Simulation summary

[mBEEF] copper(II) metasilicate (Pmma) (remark: not the ground state): magnetization M = 0.20 μB/atom
[PBEsol] Cu4Co8Sn3Si (R-3m), at 8 GPa: magnetization M = 0.02 μB/atom
[PBEsol] CoRu7 (Fm-3m), on the lattice of CoNi7: magnetization M = 0.00 μB/atom
[PBEsol] Fe2GaC (P-6m2), -1% biaxial strain in the (10-10) plane: magnetization M = 0.00 μB/atom
[PBEsol+SOC] L10 FeNi, uniaxial ε_[001] = +2.4%, ε⊥ = 0: magnetization M = 1.60 μB/atom; vs measured: unstrained Fe0.5Ni0.5 (alloy, Fm-3m): saturation moment per atom = 1.65 μB (magnetisation)
[PBEsol] W4CoAl3 (Cm), constrained to the Ti4CoAl3 lattice: magnetization M = 0.09 μB/atom
[TM] FeIr3 (I4/mmm): magnetization M = 0.78 μB/atom
[PBEsol] Co5CuP (P4/mmm): magnetization M = 0.85 μB/atom
[HSE06] SrCaFeN2 (C2/m), -2.25% uniaxial strain along [100]: magnetization M = 0.00 μB/atom
[LDA] Fe9Pt (P-6m2), constrained to the Ru9Pt lattice: magnetization M = 2.41 μB/atom
[HSE06] AuMnO2 (R-3m): magnetization M = 1.00 μB/atom
[r²SCAN] Fe3CoPt2Ni2 (Pmmm): magnetization M = 1.62 μB/atom
[r²SCAN] K3MnO4 (I-42m): magnetization M = 0.25 μB/atom
[r²SCAN] MnGa2 (P4/mmm): magnetization M = 0.70 μB/atom
[PBEsol] Co4NiCu5 (Cm): magnetization M = 0.65 μB/atom
[r²SCAN] Ba3IrO6 (C2/m), +1.2% (010) biaxial strain (remark: doubtful: two programs disagree under PBEsol): magnetization M = 0.30 μB/atom